Calculated properties

* AlOCl in Pmmn: DFT-LDA (remark: doubtful) reciprocal of the direction-averaged inverse hole effective mass 1.625 m_e
* monoclinic tantalum pentoxide in Cm, #8, under +0.75% shear between [001] and [010]: DFT-LDA reciprocal of the direction-averaged inverse hole effective mass 2.230 m_e, energy relative to the unstrained structure 0.145 meV atom⁻¹, τ_shear 0.499 GPa
* rhombohedral B₂CS in R3m, #160: DFT (PBEsol) reciprocal of the direction-averaged inverse hole effective mass 0.408 m_e
* orthorhombic tin selenide in Pnma, #62: rev-vdW-DF2 (remark: doubtful: the k-points may have missed a band edge, or a crossing of bands) reciprocal of the direction-averaged inverse hole effective mass 0.274 m_e; vs experiment: hole mass 0.2 m_e (orthorhombic Pnma (layered, black-phosphorus-like), Shubnikov-de Haas oscillations)
* w-boron nitride in P6₃mc, #186, uniaxial strain ∥ [0001]: +3%: PBEsol+D3(BJ) reciprocal of the direction-averaged inverse hole effective mass 0.684 m_e, energy relative to the unstrained structure 15.89 meV atom⁻¹, uniaxial tensile stress (negative in compression) 28.86 GPa
* Pb6SeS2Te3 in P31m: DFT-LDA reciprocal of the direction-averaged inverse hole effective mass 0.369 m_e
* trigonal ordered GaSe₀.₈₇₅S₀.₁₂₅ in P3m1, #156, under biaxial strain of -1.2% in the (0001) plane: PBE+D3(BJ) reciprocal of the direction-averaged inverse hole effective mass 0.266 m_e, energy relative to the unstrained structure 2.754 meV atom⁻¹, average in-plane stress (tensile positive) -1.433 GPa
* monoclinic ordered PbSe₀.₁₂₅Te₀.₈₇₅ in C2/m, #12, uniaxial strain ∥ [010]: -0.8%: DFT-LDA reciprocal of the direction-averaged inverse hole effective mass 0.074 m_e, energy relative to the unstrained structure 0.363 meV atom⁻¹, uniaxial tensile stress (negative in compression) -0.463 GPa